{"formula": "antiperovskite Sr3SnO", "case": "(001) in-plane biaxial strain of -1.2%", "xc": "r2SCAN+SOC", "volume [Å³ per atom]": 26.8}
{"formula": "Ti4CuAl5", "sg": "P-6m2", "xc": "DFT (PBEsol)", "volume [Å³ per atom]": 15.6}
{"formula": "Sn5SSe3Te", "sg": "No. 160", "case": "+1.5% uniaxial deformation along [0001]", "xc": "DFT (r2SCAN)", "volume [Å³ per atom]": 28.5}
{"formula": "HfZr3Ge4", "sg": "Cm", "xc": "DFT (r2SCAN)", "volume [Å³ per atom]": 18.6}
{"formula": "geikielite (MgTiO3)", "sg": "No. 148", "case": "-2.4% uniaxial deformation along [1-100]", "xc": "rigid-ion Morse (force field)", "volume [Å³ per atom]": 10.5, "experimental value": "unstrained MgTiO3 (R-3): volume 10.25 Å³/atom (diffraction)"}
{"formula": "BeZn4SSe4", "sg": "No. 160", "xc": "DFT (r2SCAN)", "volume [Å³ per atom]": 21.0}
{"formula": "Rb2PbCd2Se4", "sg": "No. 12", "xc": "WC", "volume [Å³ per atom]": 30.0}
{"formula": "SbO2At", "sg": "Cmcm", "case": "-2% biaxial strain in the (001) plane", "xc": "optB88-vdW", "remark": "doubtful: it relaxed to a cell whose proportions differ from the given one's by over 8%", "volume [Å³ per atom]": 23.1}